Simulation summary

Measurements on Zn(OH)2 (P212121) find a volume of 10.69 Å³/atom (diffraction).
Q: What does r2SCAN meta-GGA give for wülfingite (zinc dihydroxide)?
A: The volume per atom is 10 Å3/atom.

Q: What does r2SCAN meta-GGA give for Fe5Co8Al3 [Pm-3m]?
A: The ρ is 7.59 g cm⁻³, the formation energy ΔEcp relative to the most competing phases is -1 meV/atom, the E_coh is 4.85 eV per atom and the N(EF) is 0.18 per eV per atom.

Q: What does DFT-LDA give for ordered W0.8Mo0.2C [P-6m2] (compare: mixture)?
A: The band gap calculated within the local density approximation is 0.00 eV.

Task: estimate the HSE06 hybrid DFT result for KNbSe2 [P-6m2].
Answer: calculated smallest direct band-gap energy Eg,dir 1.42 eV

Q: What does r²SCAN+U give for FeThI5Cl [P1]?
A: The maximum on-site magnetic moment is 3.63 Bohr magnetons, the μ_0M_s is 0.00 T and the ferromagnetic stabilization energy relative to the lowest competing magnetic order is -1 meV per magnetic atom.

Q: What does r²SCAN+U+rVV10 give for Fe2ReCl10 [C2/m] (remark: the magnetic order is undecided)?
A: The maximum on-site magnetic moment is 4.02 Bohr magnetons, the μ_0M_s is 0.27 T and the ferromagnetic stabilization energy relative to the lowest competing magnetic order is -43.7 meV per magnetic atom.

As measured, AgBiO3 (R-3) has an optical gap of 0.87 eV (diffuse reflectance).
Task: estimate the r²SCAN+rVV10 result for ilmenite-type silver bismuthate.
Answer: calculated E_gap 0.0 eV

Task: estimate the HSE06 hybrid DFT result for RbKPb2S3 [P-1].
Answer: calculated smallest direct band-gap energy Eg,dir 2.62 eV

Task: estimate the r2SCAN meta-GGA result for Ti2TcGa [Fm-3m].
Answer: K0 174 GPa

Q: What does HSE06 hybrid DFT give for Ra2BaPoO6 [Fm-3m]?
A: The formation energy is -2.0 eV per atom.

Q: What does r²SCAN fit to orders give for RbCr5Te6Se2 [C2/m]?
A: The spin-wave bandwidth from exchange constants fitted to magnetic orderings is 109 meV, the Curie-Weiss temperature from energy mapping is 397 K and the Dsw (energy-mapping method) is 138 meV Å².

Task: estimate the r2SCAN meta-GGA result for ScIr4InAs [P4/mmm].
Answer: volume per atom 16 Å3/atom